{"formula": "MgNb2O6", "sg": "Pbcn", "xc": "DFT-r2SCAN", "formation energy [eV/atom]": -2.99, "expt.": "formation enthalpy = -2576 kJ/mol (powder, DSC heat of reaction of MgO with Nb2O5)"}
{"formula": "Y8CuP5S3", "sg": "P63/mmc", "xc": "DFT-r2SCAN", "formation energy [eV/atom]": -1.94}